Computed values

When As2Se3 in C2/m (ε_[010] = -0.5%, uniaxial) is calculated with rev-vdW-DF2, the calculated E_g is 0.6 eV. Measurements on unstrained As2Se3 (amorphous) find an optical gap of 1.8 eV (300 K, optical absorption).
We ran DFT-r2SCAN on Zn4SSe3 in P3m1 ((0001)-plane biaxial strain: -1.5%) and found that its static dielectric constant κ is 9.
When LiInAs in P-3m1 is calculated with PBEsol+D3(BJ), the mean atomic volume is 22 Å3/atom.
We ran HSE06+D3(BJ) on 2H-TaS2 in P6_3/mmc ((0001)-plane biaxial strain: -1.5%) (remark: without LO-TO splitting) and found that its top zone-centre optical mode is 428 cm⁻¹. When unstrained TaS2 (2H, P63/mmc) is measured, the highest zone-centre phonon is 400 cm⁻¹ (Raman spectroscopy).
When Rb2Ca2SbBi in P4mm is calculated with DFT-r2SCAN (remark: without LO-TO splitting), the top zone-centre optical mode is 194 cm⁻¹.
We ran DFT (LDA) on CsKScInCl6 in R3 and found that its calculated E_g is 2.3 eV.
We ran GFN1-xTB (tight binding) on In5N4P in R3m (ε_[0001] = -0.75%, uniaxial) and found that its E_strained − E_unstrained is 0.237 meV per atom and its longitudinal stress in uniaxial tension (+) or compression (−) is -0.643 GPa.
When CsCd2BO3BrCl in R3 is calculated with DFT-PBEsol, the mean atomic volume is 27 Å3/atom.
We ran DFT-r2SCAN on tetragonal HfO2 and found that its calculated E_g is 5.3 eV. When HfO2 (amorphous) is measured, the band gap is 5.7 eV (electron energy loss spectroscopy).
When Ag4O3 in I41/amd is calculated with DFT-PBEsol, the E_form is -0.1 eV/atom.
We ran MS2 on BaGa3In in I4mm and found that its mean atomic volume is 24 Å3/atom.
We ran PET-OMat-S (machine-learned potential) on Hf2ZrNbN4 in P4mm and found that its lowest optical phonon frequency at Γ (imaginary shown as negative) is 103.7 cm⁻¹.